Calculated properties

We ran rMS-RPBEl on the (11-20) surface of RbFeO6I (P312) (10.1 Å film) and found that its valence band maximum below the vacuum level is 6.25 eV.
When Sn₂NiF₆ (10-10) (P-3, trigonal) (slab thickness = 10.1 Å) is calculated with DFT-PBEsol, the maximum local spin moment is 1.641 μ_B.
When v_{S}⁰ in AgAuS (P2₁/m, monoclinic) (relative to the pure elements, supercell of 36 atoms) is calculated with rev-vdW-DF2 (remark: doubtful: it includes the strain energy of another functional's geometry), the E_form is 2.16 eV.
We ran DFT (LDA) on ZrS₃ (zirconium trisulfide) (P2₁/m, monoclinic) and found that its orientationally averaged effective hole mass (harmonic average) is 0.659 m_e. Measurements on ZrS3 (P21/m) find a hole mass of 0.87 m_e (along b, nano-ARPES).
When In₃As₂P (Cmc2₁, orthorhombic) is calculated with DFT (LDA) (remark: doubtful: it includes the strain energy of another functional's geometry), the energy relative to the composition-weighted average of InP and InAs in their P63mc forms is 1.377 meV/atom.
When Sb_{Se} (site 4 of 8) in WTiMo₂Se₈ (Cm, monoclinic) (1 in every 16 substituted) is calculated with optB88-vdW, the DOS near EF (about ±0.4 eV) is 0.356 states/eV per atom.
We ran vdW-DF3-opt1 on La₆PtSe₅ (C2/m, monoclinic) and found that its calculated Eg is 0.00 eV.
When Hg_{Al} in YAP (yttrium orthoaluminate) (1 in every 8 substituted) is calculated with DFT-PBEsol, the ΔE_sub is 10.10 eV.
When Y₄SiPTeSe (P2/m, monoclinic) is calculated with DFT (r2SCAN), the mean Se–neighbor distance (6 nearest neighbors) is 3.026 Å and the mean Te–neighbor distance (6 nearest neighbors) is 3.080 Å.
When Pt₆Cu₂Zn (Fmmm, orthorhombic) is calculated with hybrid DFT (HSE06), the formation energy per atom is -0.27 eV per atom.
When luzonite Cu₃AsS₄ is calculated with WC, the DOS near EF (about ±0.4 eV) is 0.214 states/eV per atom.
We ran SevenNet-0 (machine-learned potential) on a neutral Ga-on-Cu antisite in Pt2CuGa (I4/mmm) (32-atom cell, from the pure elements) and found that its E_form is -0.49 eV.
We ran DFT (r2SCAN) on Si_{In} (site 2 of 2) in In₂GaAl₃P₆ (Pm, monoclinic) (1 in every 4 substituted) and found that its calculated largest Eg near the Fermi energy is 1.402 eV and its calculated energy of the lowest unoccupied state relative to the highest occupied state is 0.000 eV.
We ran BEEF-vdW on W substituting for Cr in V4CrMn3 (P4/mmm) (1 in 4) (remark: doubtful: the average over energy may be far from the value at the Fermi level itself, and can even change the other way) and found that its DOS near EF (about ±0.4 eV) is 0.603 states/eV per atom.
We ran DFT (LDA) on Nb₄Se₃S₅ (Cm, monoclinic) (remark: doubtful: it includes the strain energy of another functional's geometry) and found that its energy relative to the composition-weighted average of NbSe₂ and NbS₂ in their P-3m1 forms is 0.453 meV/atom.
When Ag₅Al (10-10) (P-62m, hexagonal) (slab thickness = 8.6 Å) is calculated with HSEsol, the electron work function is 4.41 eV.